r2SCAN0 gives Sr2AuBi (Fm-3m) a calculated smallest direct gap of 1.449 eV.
HSE06 hybrid DFT predicts that La4O9Sr3 (R32) has a calculated smallest direct gap of 4.585 eV.
HSE06 hybrid DFT predicts that AlGa3Mg2O8 (R3m) (biaxially strained by -0.75% in the (0001) plane) has a calculated smallest direct gap of 5.060 eV.
HSE06 hybrid DFT gives Ga4LuN5 (I4/m) a calculated smallest direct gap of 2.971 eV.
DFT (PBEsol) gives Br2Cl2Cs2Zn (I4/mmm) a calculated smallest direct gap of 3.057 eV.
revM06 gives ordered Mg0.5Zn0.5O (R-3m) a calculated smallest direct gap of 6.364 eV. Measurements on Mg0.5Zn0.5O (alloy, P63mc) find a band gap of 4.5 eV (film).
HISS predicts that Mg2YBiO6 (R3) has a calculated smallest direct gap of 4.833 eV.
DD-RSH-CAM gives S3Sc2 (R-3) (under 1 GPa pressure) a calculated smallest direct gap of 3.232 eV. Measurements on S3Sc2 (Fddd) at ambient pressure find a band gap of 2.8 eV.
HISS gives Ba4BiO10Sb3 (P1) a calculated smallest direct gap of 3.207 eV.
TASK predicts that Ba2InPO6 (Fm-3m) has a calculated smallest direct gap of 2.147 eV.
M06-2X predicts that AgBa2CuF2Te2 (P-4m2) (under 1 GPa pressure) has a calculated smallest direct gap of 5.132 eV.
MVS predicts that GeO8Zr3 (P-43m) has a calculated smallest direct gap of 4.668 eV.
M05-2X gives CSi (Pnnm) a calculated smallest direct gap of 5.395 eV. As measured, CSi (cubic, F-43m) has a smallest direct gap of 6.0 eV (300 K).
HSE06 hybrid DFT predicts that GeS3Se3Zr2 (P3m1) has a calculated smallest direct gap of 1.469 eV.
GW (G₀W₀@r2SCAN) gives BSe (R-3m) a calculated smallest direct gap of 4.359 eV.
AM05 predicts that ordered Na0.5K1.5S (P-4m2) has a calculated smallest direct gap of 2.541 eV.